{"formula": "RbTlAu2Br6", "sg": "P21/m", "xc": "r2SCAN+rVV10", "computed band gap [eV]": 0.48}
{"formula": "rhombohedral PtTe", "sg": "R-3m, rhombohedral", "xc": "rev-vdW-DF2", "computed band gap [eV]": 0.00, "observed": "band gap 0 eV (a metal, no gap)"}
{"formula": "tetragonal CsLuO4Ti", "sg": "P4/nmm, tetragonal", "xc": "DFT-HSE06", "computed band gap [eV]": 3.37}
{"formula": "monoclinic Br7GaGe2", "sg": "C2/m, monoclinic", "xc": "r2SCAN+D4", "computed band gap [eV]": 2.80}
{"formula": "orthorhombic Cu2NaO2", "sg": "Pnma, orthorhombic", "xc": "DFT-HSE06", "computed band gap [eV]": 2.41, "observed": "optical gap 2.25 eV (for light polarised along the Cu²⁺ chains, between 7 and 300 K, by spectroscopic ellipsometry, on a single crystal)"}
{"formula": "monoclinic KLaO3Pd", "sg": "C2/m, monoclinic", "xc": "DFT-PBE", "computed band gap [eV]": 0.35}
{"formula": "hexagonal Mo4P3Si", "sg": "P-6m2, hexagonal", "xc": "DFT-r2SCAN", "computed band gap [eV]": 0.00}
{"formula": "triclinic F5K3MoSb", "sg": "P-1, triclinic", "xc": "r2SCAN+U", "computed band gap [eV]": 0.72}
{"formula": "rhombohedral C2EuMgO6", "sg": "R32, rhombohedral", "xc": "DFT-r2SCAN", "computed band gap [eV]": 1.18}
{"formula": "rhombohedral BiSbTi6", "sg": "R-3, rhombohedral", "xc": "DFT-PBE", "computed band gap [eV]": 0.00}
{"formula": "tetragonal Br5ClRb2Sn", "sg": "I4mm, tetragonal", "xc": "evGW0", "computed band gap [eV]": 3.49}
{"formula": "monoclinic Cu3S3Sc", "sg": "C2/m, monoclinic", "xc": "DFT-HSE06", "computed band gap [eV]": 1.44, "observed": "Cu3S3Sc (trigonal, P-3): band gap 1.86 eV (thermal gap from conductivity)"}
{"formula": "orthorhombic Li2S3Si", "sg": "Cmc21, orthorhombic", "xc": "DFT-HSE06", "computed band gap [eV]": 4.13}
{"formula": "hexagonal AuCdHf", "sg": "P-62m, hexagonal", "xc": "DFT-r2SCAN", "computed band gap [eV]": 0.00}
{"formula": "orthorhombic CrF7Ge", "sg": "Imma, orthorhombic", "xc": "r2SCAN+U+rVV10", "computed band gap [eV]": 3.94}
{"formula": "WRh6Pt2Zn", "sg": "C2/m", "xc": "DFT-r2SCAN", "computed band gap [eV]": 0.00}